Calculated properties

Q: What does PET-OMat-S (machine-learned potential) give for cubic Sn₄GaS₈ [F-43m, No. 216]?
A: The formation enthalpy is -0.36 eV per atom.

Q: What does LDA give for orthorhombic YNiMn [Pmma, No. 51]?
A: The D(E) averaged from about 0.2 eV below to about 0.2 eV above E_F is 1.211 states/eV per atom.

Q: What does LDA give for orthorhombic TaNbO₄ [Pmn2₁, No. 31] (pressure: 20 GPa)?
A: The D(E) averaged from about 0.4 eV below to about 0.4 eV above E_F is 0.366 states/eV per atom.

Q: What does PBEsol give for orthorhombic ScCuHfSe₄ [Imma, No. 74]?
A: The formation enthalpy is -1.21 eV per atom.

Q: What does rev-vdW-DF2 give for orthorhombic AlBN₂ [Pmma, No. 51]?
A: The CBM effective mass is 0.50 m₀.

Q: What does DD-RSH-CAM give for orthorhombic Ga₂BN₃ [Imm2, No. 44] (pressure: 5 GPa)?
A: The calculated minimum direct band gap is 4.771 eV.

Task: estimate the LDA result for monoclinic Ge₂Bi₂Te₅ [Cm, No. 8] (biaxial ε_∥ = +0.8%, (100) plane).
Answer: calculated band gap 0.17 eV

Task: estimate the PBEsol result for tetragonal Li₁₀SiP₂Se₁₂ [P4₂mc, No. 105] (-1% [100] uniaxial strain) (remark: doubtful).
Answer: orientationally averaged effective hole mass (harmonic average) 1.737 m₀

Q: What does PET-OMat-S (machine-learned potential) give for monoclinic Mn₂Ni₂Al₇ [C2/m, No. 12]?
A: The bulk modulus B_0 is 132 GPa.

Q: What does PBEsol give for triclinic ZnCdGe₂P₃As [P1, No. 1]?
A: The calculated minimum direct band gap is 0.743 eV.

Q: What does HSE06 give for rhombohedral CaYB₂Se₆ [R-3, No. 148] (remark: doubtful: it includes the strain energy of another functional's geometry)?
A: The formation enthalpy is -0.87 eV per atom.

Task: estimate the HSE06 result for hexagonal Pt₆HfGe₄ [P-6m2, No. 187].
Answer: V/N 16.2 Å^3/atom

Q: What does evGW@r²SCAN give for trigonal W₂CrSe₄Te₂ [P3m1, No. 156] ((0001) biaxial strain, ε_∥ = +1.5%, ε_⊥ = 0)?
A: The calculated minimum direct band gap is 0.546 eV.

Task: estimate the HSE06 result for tetragonal SrAg₄ [I4/mmm, No. 139] (biaxial ε_∥ = +1.6%, (100) plane).
Answer: D(E) averaged from about 0.2 eV below to about 0.2 eV above E_F 0.320 states/eV per atom

In the lab, GaSe (hexagonal, P63/mmc) shows a density of 5.03 g/cm³.
Q: What does r2SCAN give for cubic GaSe [Fm-3m, No. 225]?
A: The unit-cell edge length a is 5.475 Å, the crystal density is 6.019 g cm⁻³ and the average nearest-neighbour interatomic distance is 2.737 Å.

Q: What does TASK give for Al2SeSCl2 [Pm] (remark: doubtful)?
A: The orientationally averaged effective hole mass (harmonic average) is 0.945 m₀.

Task: estimate the HSE06 result for tetragonal CsRbAg₂Br₆ [P4/mmm, No. 123] (ordering with P4/mmm symmetry, 67% of pairs unlike).
Answer: calculated band gap 0.00 eV

Q: What does r2SCAN give for hexagonal NaPuCO₅ [P6₃/mmc, No. 194] (biaxial ε_∥ = +3.6%, (11-20) plane)?
A: The total magnetic moment per atom is 0.38 μ_B/atom.

Task: estimate the revTPSS result for rhombohedral In₅AsSb₄ [R3m, No. 160].
Answer: D(E) averaged from about 0.2 eV below to about 0.2 eV above E_F 0.044 states/eV per atom

As measured, unstrained TaPt3 (Pmmn) has a volume of 15.39 Å³/atom (diffraction).
Q: What does r2SCAN give for cubic TaPt₃ [Pm-3m, No. 221] (biaxial ε_∥ = -2%, (110) plane)?
A: The V/N is 15.6 Å^3/atom.

Q: What does PBEsol give for InGa6N7 [R3m]?
A: The CBM effective mass is 0.13 m₀.

Q: What does LDA give for hexagonal W₂Zr₃N₅ [P-6m2, No. 187] (lattice parameters set to W₂Mo₃N₅ values)?
A: The D(E) averaged from about 0.2 eV below to about 0.2 eV above E_F is 0.224 states/eV per atom.

Task: estimate the PET-OMAD-S (machine-learned potential) result for rhombohedral ScPd₂Ga₄ [R-3m, No. 166] (-1% [11-20] uniaxial strain).
Answer: V/N 16.3 Å^3/atom

Q: What does PBEsol give for VO2 [Pnma]?
A: The total magnetic moment per atom is 0.33 μ_B/atom.

Q: What does MACE-MPA-0 (machine-learned potential) give for CdMg3Te4 [Pmm2]?
A: The V/N is 35.0 Å^3/atom.

Q: What does MACE-MPA-0 (machine-learned potential) give for monoclinic TaCrNb₂C₄ [C2/m, No. 12]?
A: The bulk modulus B_0 is 303 GPa.

Task: estimate the MS2 result for monoclinic SrCa₄MgSe₆ [C2/m, No. 12].
Answer: absorption edge at α = 10 μm⁻¹ 3.588 eV, reflectivity at 589 nm 17.82 %, index of refraction at 589 nm 2.461, k at 589 nm 0.000, index of refraction at 193 nm 2.268 and k at 193 nm 1.753

Q: What does PBEsol+DMFT give for orthorhombic NaVF₃ [Imma, No. 74]?
A: The max. long-lived d moment (PM state) is 2.988 μB and the largest instantaneous d-shell magnetic moment is 3.014 μB.

Task: estimate the PBEsol result for Co2Pd7 [P-31m].
Answer: total magnetic moment per atom 0.72 μ_B/atom

Q: What does PBEsol give for chalcopyrite CuTlTe₂?
A: The D(E) averaged from about 0.2 eV below to about 0.2 eV above E_F is 0.125 states/eV per atom.

Task: estimate the r2SCAN result for hexagonal Hf₆PdGa₂ [P-62m, No. 189].
Answer: V/N 19.7 Å^3/atom

Task: estimate the HSE06 result for tetragonal LaOs₂Ga₂C [P4/mmm, No. 123].
Answer: V/N 16.1 Å^3/atom